Task: estimate the r2SCAN meta-GGA result for Ti4ZnGa3 (Fmmm).
Answer: B0 127 GPa

Q: What does HSE06 hybrid DFT give for the cesium terbium oxide CsTbO2 (P63/mmc) (remark: 4f levels left out)?
A: The calculated smallest direct band-gap energy Eg,dir is 4.44 eV and the calculated SOC-corrected band gap is 4.19 eV.

Q: What does r²SCAN+U+rVV10 give for molysite (FeCl3) (R-3)?
A: The enthalpy of formation is -1.1 eV per atom.
As measured, FeCl3 (R-3) has a formation enthalpy of -399.49 kJ/mol (298.15 K).

Task: estimate the HSEsol result for the copper magnesium indium sulfide CuMg2InS4 (I-42m).
Answer: calculated smallest direct band-gap energy Eg,dir 2.45 eV, calculated SOC-corrected band gap 2.44 eV, mass density 3.42 g/cm^3 and energy above the convex hull of competing phases 40 meV/atom

Task: estimate the r2SCAN meta-GGA result for LiSr3Ti5Ta3O21 (201) (Cmc21).
Answer: surface energy σ 1.1 J m-2

Task: estimate the r2SCAN meta-GGA result for the strontium nickel oxide SrNiO3 (P63mc).
Answer: cell volume per atom 12 Å³/atom

Task: estimate the r²SCAN+rVV10, Reuss's bound at 300 K result for Sc3SbTe2 (R-3m).
Answer: bulk modulus (Reuss bound) at 300 K calculated with r²SCAN 67.2 GPa

Task: estimate the r2SCAN meta-GGA result for the cesium yttrium copper telluride CsY3Cu2Te6 (C2/m).
Answer: magnetization M 0.0 μB per atom

Q: What does HSE06 hybrid DFT give for Ge3P4 (I-42m)?
A: The calculated smallest direct band-gap energy Eg,dir is 1.11 eV.

Q: What does r2SCAN meta-GGA give for intermetallic La2NiGaSn5 (Amm2)?
A: The B0 is 66 GPa.

Q: What does a model fitted to full electron-phonon transport (PBEsol, on bands fitted to HSE06's) give for the rubidium aluminum antimonide Rb6AlSb3 (P21/m)?
A: The (S²σ)_max for electrons is 5 μW/(cm K²).

Task: estimate the r²SCAN+rVV10 result for Ho2CdS4 spinel.
Answer: mass density 5.47 g/cm^3 and energy above the convex hull of competing phases -2 meV/atom
In the lab, Ho2CdS4 (Fd-3m) shows a density of 5.35 g/cm³ (spinel, X-ray density).

Q: What does r²SCAN+rVV10, harmonic give for the strontium tungsten oxide SrW4O12 (Im-3m)?
A: The lowest Γ-point optical phonon frequency (r2SCAN, negative if imaginary) is 41 cm^-1, the highest zone-centre mode frequency from r²SCAN, neglecting LO–TO splitting is 917 cm^-1, the lowest wavenumber of the cell-doubling phonons calculated with r2SCAN (negative if imaginary) is 42 cm^-1, the r2SCAN most negative phonon frequency (0 if no imaginary modes) is 0 cm^-1, the highest lattice vibrational frequency from the r2SCAN meta-GGA is 989 cm^-1 and the r²SCAN mean phonon frequency is 377 cm^-1.

Q: What does anisotropic Eliashberg theory in r²SCAN give for intermetallic YPt2In (P63/mmc)?
A: The anisotropic Migdal–Eliashberg critical temperature Tc calculated with r²SCAN is 0.4 K.

Q: What does a photodiode's simulation (drift-diffusion, with HSE06's gap and AMSET on r²SCAN's bands) give for NaCl-type BaPo (wavelength: 500, thickness: 2000, diameter: 50, bias: 3, gap: HSE06, bands: semilocal)?
A: The photodiode f_3dB is 1.38 GHz, the QE (λ = 500 nm) is 100 %, the bandwidth-efficiency product is 1.38 GHz and the saturation photocurrent density is 65.6 A/cm².

Task: estimate the r²SCAN+rVV10 result for HgSbP (0001) (P3m1).
Answer: surface energy σ 0.4 J m-2

Q: What does r²SCAN+U give for the dysprosium nickel rhenium oxide Dy2NiReO6 (P21/c) (remark: without scattering by spins)?
A: The κph,a (300 K, r2SCAN+U BTE) is 3.79 W/(m·K), the b-axis κL at 300 K from the phonon BTE with r2SCAN+U is 4.49 W/(m·K), the phonon thermal conductivity in the c direction at 300 K from the BTE with r2SCAN+U force constants is 3.70 W/(m·K), the largest principal value of the r2SCAN+U BTE lattice thermal conductivity tensor at 300 K is 4.49 W/(m·K) and the r2SCAN+U BTE mean phonon thermal conductivity at 300 K neglecting phonon-isotope scattering is 4.01 W/(m·K).

Q: What does r2SCAN meta-GGA give for spinel Lu2CdSe4?
A: The mass density is 6.68 g/cm^3, the energy above the convex hull of competing phases is -6 meV/atom and the cohesive energy is 4.55 eV per atom.
As measured, it has a density of 6.7 g/cm³ (spinel).

Q: What does Boltzmann equation in r²SCAN give for ZrSbO4 (P-1)?
A: The Wigner coherence term as a fraction of the total lattice thermal conductivity at 300 K (r2SCAN, Boltzmann transport) is 31.72 %, the lattice thermal conductivity anisotropy ratio κ_max/κ_min at 300 K (BTE, r2SCAN) is 1.34, the minimum over directions of the r2SCAN lattice thermal conductivity (LTC) at 300 K is 1.74 W/(m·K), the mean relative phonon linewidth at 300 K (BTE, r2SCAN) is 3.99 % and the lattice thermal conductivity (κxx + κyy + κzz)/3 at 300 K (r2SCAN, BTE) is 2.03 W/(m·K).

Q: What does Boltzmann equation in r²SCAN give for chalcopyrite MgSnP2?
A: The Wigner coherence term as a fraction of the total lattice thermal conductivity at 300 K (r2SCAN, Boltzmann transport) is 1.00 %, the lattice thermal conductivity anisotropy ratio κ_max/κ_min at 300 K (BTE, r2SCAN) is 1.16, the 300 K lattice thermal conductivity (LTC) in the lowest-κ direction from r2SCAN Boltzmann transport calculations is 18.48 W/(m·K), the mean relative phonon linewidth at 300 K (BTE, r2SCAN) is 0.70 % and the lattice thermal conductivity (κxx + κyy + κzz)/3 at 300 K (r2SCAN, BTE) is 19.48 W/(m·K).

Task: estimate the r²SCAN, from the optical spectrum result for PtGe2 (Pnnm).
Answer: ħω_p (Drude) 4.33 eV

Task: estimate the r2SCAN meta-GGA result for ordered Cd0.8Zn0.2S (Cmc21).
Answer: magnetization M 0.0 μB per atom

Q: What does r2SCAN meta-GGA give for Hf2GeAs3 (P-4m2)?
A: The cell volume per atom is 19 Å³/atom.

Task: estimate the r²SCANh result for La4Ti5Te3O24 (P1).
Answer: cell volume per atom 13 Å³/atom

Task: estimate the r2SCAN meta-GGA result for the (10-11) surface plane of sodium scandium sulfide NaSc2S3 (P63/mmc).
Answer: surface energy σ 0.8 J m-2

Task: estimate the r²SCAN, for the best-conducting or the mean polarisation result for Mn6Zn2CN (P4/mmm) (wavelength: 633, thickness: 10) (remark: above a zero of ε1 at 0.91 eV that is too damped to count).
Answer: lowest plasmon energy (best-conducting or mean polarization) 15.07 eV

Q: What does r²SCAN+rVV10 give for CuIn5Se4S4 (P-42m)?
A: The cell volume per atom is 26 Å³/atom.

Task: estimate the r2SCAN meta-GGA result for AgCuCdSiTe4 (I-4).
Answer: mass density 5.74 g/cm^3, energy above the convex hull of competing phases 5 meV/atom and cohesive energy 2.93 eV per atom

Task: estimate the a thermal average over PBEsol's bands (fitted to HSE06's) result for intermetallic BaCaSn (Pnma).
Answer: conduction-band conductivity mass m*σ based on HSE06 band energies 0.275 m_0

Q: What does r2SCAN meta-GGA give for the hafnium oxide Hf2O (P-31m)?
A: The B0 is 185 GPa.

Task: estimate the r2SCAN meta-GGA result for Sm3ZnO (Cmcm).
Answer: B0 71 GPa

Task: estimate the r2SCAN meta-GGA result for theta-CuAl2.
Answer: shear modulus of elasticity 44 GPa and Young's modulus 116 GPa
As measured, it has a shear modulus of 41.4 GPa (4.2 K, ultrasonic pulse-echo) and a Young's modulus of 109.9 GPa (theta phase, 4.2 K, pulse-echo-overlap ultrasound).